r²SCAN+rVV10 run on sulvanite-type Cu3NbTe4 finished: D_calc = 6.40 g/cm3, ΔE vs. competing phases = -77 meV per atom, cohesive energy (E_coh) = 3.98 eV per atom
Our DFT code (PBE) run on TiN on nitride planes Al·Al·Al·Al·Al·Al·Al on GaN at −2.4% strain, In in channel plane 3 (remark: planes in order from the GaN) finished: 2DEG sheet density = 15.1 10¹²/cm², averaged barrier height φ_avg = 1.95 eV, minimum buckling height of the nitride planes = 0.61 angstrom, depth of the electron gas = 6.00 angstrom, subband splitting energy = 1.15 eV
VASP (PBEsol) run on SnSe, doped with 10^18.33 cm⁻³ Na, grown at 360 °C with anion share 1 finished: log10 of the free hole concentration p in cm⁻³ = 19.72, solid solubility as log10(atoms/cm³) = 20.43, μ − μ_sat = -0.417 eV
VASP (PBE+U) run on GaN:C finished: defect level above the VBM = 0.8810 eV, nonradiative hole capture barrier = 0.205 eV, log₁₀ C_p = -6.81 cm³/s, luminescence energy E_lum = 2.05 eV
DFT (r2SCAN) run on B2 MgAu (space group Pm-3m), (111) surface finished: γ_surf = 1.06 J/m^2
drift-diffusion with the PBEsol/HSE06 barrier run on HfN on 2.5 nm HfO2 and 0.5 nm SiO2, oxygen plane with 3 C, contact plane with 2 Ta and 2 W, second plane with 1 C finished: gate threshold voltage = 0.404 V, channel sheet carrier density = 4.54 10¹²/cm²
r²SCAN+rVV10 run on SrAgSb (space group P4/nmm), (001) surface finished: workfunction = 2.20 eV
DFT (PBEsol) run on Ce4H(NH2)3N4 (space group Cm, No. 8) finished: D_calc = 5.74 g/cm3
DFT (r2SCAN) run on SmMg2Si2 (space group P4/mmm, No. 123), (110) surface plane finished: workfunction = 3.86 eV
hybrid DFT (HSE06) run on CsRb2BN2 (space group P4_2/mnm, No. 136) finished: theoretical smallest direct gap = 2.40 eV
DFT (r2SCAN) run on SrMgSi2O6 (space group P-1) finished: D_calc = 3.51 g/cm3, cohesive energy (E_coh) = 6.13 eV per atom
DFT (r2SCAN) run on sodium hydroxide (NaOH) (space group Cmc2_1, No. 36) finished: formation energy from the elements = -1.45 eV per atom; vs observed: NaOH (Cmcm): formation enthalpy = -425.93 kJ/mol (298 K)
r²SCAN+rVV10 run on cesium sodium bismuth chloride (Cs2NaBiCl6) (space group Fm-3m, No. 225) finished: theoretical smallest direct gap = 4.35 eV
r²SCAN+rVV10 run on BaZnBiSb (space group I4/mmm, No. 139), (100) surface plane finished: γ_surf = 0.65 J/m^2
Our DFT code (r²SCAN) run on CuGaO2:Mg (N_Mg = 10^19.6 cm⁻³, T_growth = 350 °C, anion share = 1, Cu share = 1) finished: log10 of the free hole concentration p in cm⁻³ = 18.13, E_A − E_V = 0.452 eV, μ − μ_sat = -0.393 eV
DFT (r2SCAN) run on ThAl2Si2 (space group P-3m1, No. 164) finished: net spin moment = 0.00 Bohr magnetons per atom
VASP (PBEsol with hybrid band edges) run on CuI, doped with 10^15.1 cm⁻³ Li, grown at 200 °C with anion share 0.86 finished: log10 of the free hole concentration p in cm⁻³ = 18.80, E_A − E_V = 0.150 eV, decimal logarithm of the compensation charge density in cm⁻³ = 16.28, solid solubility as log10(atoms/cm³) = 21.17, μ − μ_sat = -0.570 eV
VASP (PBEsol) run on BAs–BP alloy (40% BP) doped with Be to 10^19 cm⁻³ and grown at 900 °C at anion share 0.5 finished: log10 of the free hole concentration p in cm⁻³ = 19.00, E_A − E_V = 0.0556 eV, solid solubility as log10(atoms/cm³) = 19.58, μ − μ_sat = -0.248 eV
r²SCAN+rVV10 run on LaLuGe (space group P4/nmm, No. 129) (remark: the magnetic order is undecided) finished: maximum local moment m_max = 0.34 μ_B, saturation magnetization = 0.22 T, abs(P(E_F)) = 33 %, E(lowest non-FM order) − E(FM) = 3.4 meV per magnetic atom
DFT (r2SCAN) run on TiNbMoB6 (space group Cm) finished: volume per atom = 8.8 Å^3/atom
DFT (r2SCAN) run on disodium hexafluorozirconate (Na2ZrF6) (space group Immm, No. 71) finished: volume per atom = 12.4 Å^3/atom; vs observed: Na2ZrF6 (P21/c): volume = 13.34 Å³/atom (diffraction)
DFT (PBE) run on Pd3Tl (space group I4/mmm, No. 139) finished: theoretical VBM–CBM gap = 0.00 eV
r²SCAN+rVV10 run on AlVO4 (space group C2/m) finished: net spin moment = 0.00 Bohr magnetons per atom
r²SCAN, with faces that a learned potential relaxed and DFT didn't run on BCT-zinc(II) oxide finished: E_f (5 nm NP, from slabs relaxed by MLIP, not DFT) = -1.488 eV per atom